Calculations on Ag2ZnSnS4 (silver zinc tin sulfide) (I-42m) (P = 1.5 GPa) with DFT-PBEsol yield a computed band gap of 0.17 eV.

Calculations on MgCd2Zn3Te6 (Pmm2) with DFT-PBEsol yield a computed band gap of 1.07 eV.

With DFT-r2SCAN, we obtain for LiCuHgSnTe4 (I-4) a computed band gap of 0.28 eV.

Calculations on Br5 I1 Mo1 Rb2 (I4mm) with DFT-PBEsol yield a computed band gap of 0.00 eV.

Calculations on a sheet of InB3N2P2 with N12-SX yield a computed band gap of 1.83 eV.

With HSE06+D3(BJ), we obtain for C34H22S4 (C2/m) (at 1 GPa) a computed band gap of 1.12 eV.

Calculations on Hf4 Mo1 Ti1 (Amm2) (P = 2 GPa) with HSE12s yield a computed band gap of 0.00 eV.

Calculations on Sb4 Si1 Te7 (P-3m1) (-2.4% isotropic strain within the (0001) plane) with HSE12s yield a computed band gap of 0.22 eV.

With mBEEF, we obtain for V2Fe3Ni4 (C2/m) (remark: doubtful) a computed band gap of 0.00 eV.

With DFT-r2SCAN, we obtain for Au1 Ga3 O6 (P-1) (keeping the Sc3AuO6 lattice) a computed band gap of 1.84 eV.

Calculations on Ir5NiGe4 (Pm) (on the lattice of Co5NiGe4) with DFT-PBEsol yield a computed band gap of 0.00 eV.

With DFT-HSE06, we obtain for Al4 As1 N2 P1 (Cm) (keeping the Ga4N2PAs lattice) a computed band gap of 0.00 eV.

Experimentally, unstrained ZnSe (wurtzite, P63mc) has a band gap of 2.8 eV (0 K, direct). Calculations on wurtzite zinc selenide (P63mc) (-2.25% uniaxial deformation along [1-100]) with optB88-vdW yield a computed band gap of 1.02 eV.

In experiments on unstrained Sr2SnO4 (Cmce), the optical gap is 4.6 eV (roughly, at an unstated temperature, by optical absorption). With mTASK, we obtain for Ruddlesden-Popper strontium orthostannate (I4/mmm) (-3% uniaxial deformation along [110]) a computed band gap of 4.87 eV.

Calculations on Al4 Mg1 Sr1 (P6/mmm) (keeping the SrMgGa4 lattice) with DFT-HSE06 yield a computed band gap of 0.00 eV.

Calculations on C5H4N2O3S2 (P-1) (P = 1 GPa) with HSE06+D3(BJ) yield a computed band gap of 2.98 eV.